Calculated properties

BiSbIn2O6 in Pmn2_1, ε = +2% along [001], all other strain components zero / DD-RSH-CAM+SOC / calculated smallest direct gap: 3.492 eV
NbRh in P4/mmm, biaxially strained by +0.8% in the (100) plane / HSE (remark: without LO-TO splitting) / highest optical phonon frequency at Γ: 217 cm⁻¹
Mg2Hg3Se3Te2 in R3m, +3% biaxial strain in the (0001) plane / r²SCAN / volume: 32 A^3/atom
CuAl2Ga3O8 in R3m / HSE / bulk modulus: 199 GPa
Nb3ReS8 in R3m / GFN1-xTB (tight binding) (remark: doubtful: it relaxed to a cell whose proportions differ from the given one's by over 8%) / volume: 16 A^3/atom
Hg2Ga2Se3Te in R3m / HSE06+D3(BJ) / calculated smallest direct gap: 0.655 eV
AuAlSeS in Pma2 / vdW-DF3-opt1 / volume: 23 A^3/atom
HfZrSi in P4/nmm / PET-OMat-S (machine-learned potential) / bulk modulus: 124 GPa
MgSnF6 in C2/m / WC / electron effective mass m*: 0.66 m_e
ordered TiAuIn1.5Ga0.5 in Fmmm / PET-MAD-S 1.6 (machine-learned potential) / G_VRH: 34.97 GPa / Hill Young's modulus EH: 93.37 GPa / Γ-point frequency of the computational cell's topmost phonon branch: 235.2 cm⁻¹ / enthalpy of mixing ΔH_mix from the P4/mmm end members TiAuIn2 and TiAuGa2: 24.73 meV/atom / Poisson's ratio (Voigt–Reuss–Hill average): 0.335 / speed of sound (longitudinal, polycrystalline): 3.718 km/s
CsRb2InBr4 in P2/m, ε = +3.6% along [010], all other strain components zero / PET-MAD-S 1.6 (machine-learned potential) / strain energy per atom: 3.726 meV/atom / uniaxial stress σ (positive in tension): 0.753 GPa
ZrV3C4 in Pmmm / GGA-PBEsol (remark: without LO-TO splitting) / highest optical phonon frequency at Γ: 783 cm⁻¹
TaGeP in P4/nmm / N12 / formation energy: -0.6 eV atom⁻¹
BaCuAgGeS3Se in P1, on the lattice of SrCuAgGeS3Se / WC / calculated bandgap energy: 0.5 eV
NaBVO4 in I-4 / GGA-PBEsol (remark: without LO-TO splitting) / highest optical phonon frequency at Γ: 946 cm⁻¹
MgAl2GeO6 in R3 / SevenNet-0+D3(BJ) (machine-learned potential) / stiffness matrix element C44: 105.0 GPa / Poisson's ratio (Voigt–Reuss–Hill average): 0.268 / speed of sound (longitudinal, polycrystalline): 8.952 km/s / polycrystalline transverse sound velocity: 5.040 km/s / Debye temperature derived from elastic moduli: 798.3 K
Gd3NiAg2 in P4/mmm / MACE-MPA-0 (machine-learned potential) / formation energy: -0.3 eV atom⁻¹
HgAl2 in Fm-3m, using the AuAl2 cell parameters / LDA / density of states within about 0.2 eV of the Fermi energy: 0.235 states/eV per atom / Fermi velocity averaged over the Fermi surface: 8.899 10⁵ m/s
CsVSe2 in C2/c / LDA (remark: doubtful: it includes the strain energy of another functional's geometry) / formation energy: -1.0 eV atom⁻¹
LiTiRhPb in F-43m, +1% uniaxial strain along [001], other dimensions held / r²SCAN (remark: without LO-TO splitting) / highest optical phonon frequency at Γ: 375 cm⁻¹
ordered PbZnS1.5Se0.5 in P3m1 / HSE / calculated smallest direct gap: 2.188 eV
CsLiPtF6 in P312, on the lattice of RbLiPtF6 / r²SCAN / calculated bandgap energy: 3.3 eV
Zn2SiO4 phase II, at a pressure of 9 GPa / GGA-PBEsol / volume: 11 A^3/atom; vs measured: Zn2SiO4 (R-3) at ambient pressure: volume 12.52 Å³/atom (diffraction)
ordered Ga0.25Al0.75 in C2/m / GGA-PBEsol / formation energy: 0.0 eV atom⁻¹